Calculated properties

WMoCu2Al8 (P312, trigonal), B_i⁰ center, simulation box of 36 atoms by DFT (r2SCAN) => electronic density of states near the Fermi level (within about 0.4 eV) 0.460 states/eV per atom
Nb3W5 (Im-3m, cubic), V_W⁰ center (next to 8 W), simulation box of 32 atoms by DFT (r2SCAN) => electronic density of states near the Fermi level (within about 0.4 eV) 0.662 states/eV per atom
CrSb3S8 (R-3m, rhombohedral) by rVV10 => electronic density of states near the Fermi level (within about 0.4 eV) 0.320 states/eV per atom, spin polarization near EF -9.26 %, largest atomic spin magnetic moment 2.143 μB
VW2Si6 (C222, orthorhombic), C_i⁰ center, simulation box of 36 atoms by DFT-PBEsol => electronic density of states near the Fermi level (within about 0.4 eV) 0.248 states/eV per atom
LaTi2Zn9 (R-3m), Zr substituting for Ti, 12.5% Zr by DFT (r2SCAN) => electronic density of states near the Fermi level (within about 0.4 eV) 0.403 states/eV per atom, spin polarization near EF -8.49 %, total magnetic moment per cell 12.18 μB, largest atomic spin magnetic moment 1.280 μB
Ti4TaAl5 (P4/mmm, tetragonal), Pb_Al center (site 2 of 3), on 1 of 20 sublattice sites by DFT (r2SCAN) => electronic density of states near the Fermi level (within about 0.4 eV) 0.719 states/eV per atom
BaMgAuSi2 (F222, orthorhombic) by hybrid DFT (HSE06) => electronic density of states near the Fermi level (within about 0.4 eV) 0.245 states/eV per atom
TiCuSb (I4/mmm, tetragonal), Cu_i⁰ center, simulation box of 30 atoms by DFT (LDA) => electronic density of states near the Fermi level (within about 0.4 eV) 0.672 states/eV per atom
VNb2TaC4 (P4/mmm, tetragonal) by r²SCAN+SOC (remark: doubtful: the cells may differ in a second way, such as a distortion that only some of them made, so their differences needn't come from the stated change) => electronic density of states near the Fermi level (within about 0.4 eV) 0.450 states/eV per atom
LaMnOTe2 (C2/m, monoclinic), Sb_Te center (3-fold site), on 1 of 12 sublattice sites by DFT (r2SCAN) (remark: not the ground state) => electronic density of states near the Fermi level (within about 0.4 eV) 0.213 states/eV per atom, total magnetic moment per cell 23.64 μB, largest atomic spin magnetic moment 4.120 μB
Pb2TiNbO6 (P4/mmm) by hybrid DFT (HSE06) => electronic density of states near the Fermi level (within about 0.4 eV) 0.221 states/eV per atom
L12 TaIr3 (Pm-3m), Bi substituting for Ta, 1 in 8 by DFT (LDA) => electronic density of states near the Fermi level (within about 0.4 eV) 0.479 states/eV per atom
V2MoSi (P42/mmc, tetragonal), Cr_V center, on 1 of 16 sublattice sites by DFT (LDA) (remark: doubtful: the average over energy may be far from the value at the Fermi level itself, and can even change the other way) => electronic density of states near the Fermi level (within about 0.4 eV) 0.733 states/eV per atom
GeSiC3 (Cm, monoclinic), B_C center (site 6 of 6), on 1 of 18 sublattice sites by GFN1-xTB (tight binding) => electronic density of states near the Fermi level (within about 0.4 eV) 0.095 states/eV per atom
BaAuGe (P63/mmc, hexagonal), In_Au center, on 1 of 8 sublattice sites by DFT (r2SCAN) => electronic density of states near the Fermi level (within about 0.4 eV) 0.626 states/eV per atom
Ba3ScFe2O9 (P-3m1, trigonal) by DFT (r2SCAN) => electronic density of states near the Fermi level (within about 0.4 eV) 0.185 states/eV per atom, largest atomic spin magnetic moment 2.983 μB
Pd2Ag5 (C2/m, monoclinic) by r²SCAN+rVV10+SOC => electronic density of states near the Fermi level (within about 0.4 eV) 0.266 states/eV per atom
Fe3Pd5 (P4/mmm, tetragonal) by OFR2 => electronic density of states near the Fermi level (within about 0.4 eV) 0.718 states/eV per atom, spin polarization near EF -53.79 %, largest atomic spin magnetic moment 3.086 μB
Fe3Ge (Fm-3m, cubic) by BLYP => electronic density of states near the Fermi level (within about 0.4 eV) 0.916 states/eV per atom, spin polarization near EF -13.05 %, largest atomic spin magnetic moment 2.515 μB [lab value: Fe3Ge (Pm-3m): ordered moment 2.2 μB (for Fe, magnetization and Mossbauer spectroscopy)]
RuAsO4 (I41md, tetragonal), H_O center (next to 2 As and 1 Ru), on 1 of 16 sublattice sites by r²SCAN+D3(BJ)-ATM => electronic density of states near the Fermi level (within about 0.4 eV) 0.363 states/eV per atom
Rh3CoNi3Al7 (P1, triclinic), V_Ni⁰ center (next to 8 Al, 2 Ni and 4 Rh), simulation box of 28 atoms by DFT-PBEsol => electronic density of states near the Fermi level (within about 0.4 eV) 0.458 states/eV per atom, spin polarization near EF 1.14 %, total magnetic moment per cell 1.192 μB, largest atomic spin magnetic moment 0.390 μB
Si2Te3, sheet by DFT (LDA) => electronic density of states near the Fermi level (within about 0.4 eV) 0.355 states/eV per atom
Sb3Te2 (R-3m, rhombohedral), I_Te center, on 1 of 26 sublattice sites by DFT (r2SCAN) => electronic density of states near the Fermi level (within about 0.4 eV) 0.472 states/eV per atom
Ge2SbPTe6 (Pm, monoclinic) by r²SCAN+rVV10 => electronic density of states near the Fermi level (within about 0.4 eV) 0.435 states/eV per atom, mixing enthalpy with respect to P21/m GeSbTe3 and P21/m GePTe3 13.58 meV atom⁻¹